Calculated properties

| compound | symmetry | observed | theory | bulk modulus [GPa] |
|---|---|---|---|---|
| cubic Ti3MnFe4Co4Si4 | Fm-3m | - | r2SCAN | 238 |
| hexagonal intermetallic CoNi7 | P-6m2 | - | r2SCAN | 219 |
| CaF2-type CoSi2 | - | CoSi2 (Fm-3m): bulk modulus 158 GPa (298 K, 660 A film on Si(100), from fitted C11 and C12, Brillouin scattering) | r2SCAN | 198 |
| CaMnN2 | P21/c | - | PBEsol | 107 |
| tetragonal zinc cobalt manganese oxide ZnCo2MnO4 | I-42m | - | r²SCAN+U | 138 |
| monoclinic CrRe2O2F7 | C2/c | - | r²SCAN+U | 34 |
| cubic intermetallic MnGa4 | Im-3m | - | r2SCAN | 89 |
| monoclinic Cs2Ag4CdFe6F26 | C2/m | - | r2SCAN | 44 |
| monoclinic MgSiO3 | C2/m | MgSiO3 (ilmenite): bulk modulus 212 GPa (isothermal) | r2SCAN | 142 |
| tetragonal intermetallic TiW7 | P4/mmm | - | r2SCAN | 291 |
| FePO4 | I41/amd | FePO4 (P3121): bulk modulus 24.2 GPa (high-pressure neutron powder diffraction) | r²SCAN+U | 180 |
| monoclinic Na4CdFe2SnO8 | C2/m | - | r2SCAN | 112 |
| epsilon-Fe5Al8 | - | - | r2SCAN | 133 |
| orthorhombic lanthanum iridium sulfide LaIrS3 | Pnma | - | r²SCAN+rVV10 | 108 |
| CuCo2O4 | P-1 | - | r²SCAN+U | 169 |
| hexagonal zirconium nickel aluminum silicide Zr9Ni9Al2Si7 | P-6m2 | - | r2SCAN | 162 |
| orthorhombic barium vanadium fluoride BaVF4 | Cmc21 | - | r²SCAN+U | 62 |
| tetragonal titanium cobalt zinc carbide Ti8Co2ZnC8 | I4/mmm | - | r2SCAN | 234 |
| tetragonal Cs2TlMnICl5 | P4/mmm | - | r²SCAN+rVV10 | 24 |
| tetragonal lanthanum cobalt germanide La3Co4Ge4 | I4/mmm | - | r2SCAN | 67 |
| rhombohedral InCmO3 | R3c | - | r2SCAN | 137 |
| tetragonal tantalum vanadium chromium boride TaV3Cr2B4 | I4/m | - | r2SCAN | 265 |
| cubic Sc3ZrGeAs3 | Pm-3m | - | r2SCAN | 98 |
| cubic intermetallic Ba2Sn | Fm-3m | - | r2SCAN | 21 |